* Dy3Ga5O12 garnet, using the HSE06+D3 relaxed structure: HSE06 ε∞ 3.67
* CaF2 (Fm-3m), on the r2SCAN structure: HSE06 (remark: on the structure from r²SCAN) ε∞ 2.11 [measured: electronic permittivity 2.036 (extrapolated from visible refractive index, refractive index dispersion)]
* rock-salt BaSe (Fm-3m), geometry optimized at the r²SCAN-D4 level: r2SCAN ε∞ 4.77 [measured: electronic permittivity 4.97 (rock-salt)]
* BeTe (F-43m), on the r2SCAN structure: r2SCAN with independent particles and G0W0's gap ε∞ 6.21 [measured: electronic permittivity 7 (zinc blende, 298 K, infrared reflection)]
* orthorhombic GeS: r2SCAN+D3 (remark: D3 may have made this false) ε∞ 9.96 [measured: electronic permittivity 14.8 (along c)]
* phenakite-type Li2MoO4: revPBE ε∞ 2.72
* stibiocolumbite (NbO4Sb), geometry optimized at the r²SCAN-D4 level: r2SCAN ε∞ 5.70
* corundum-type Mg4Ta2O9 (P-3c1): B3LYP ε∞ 3.46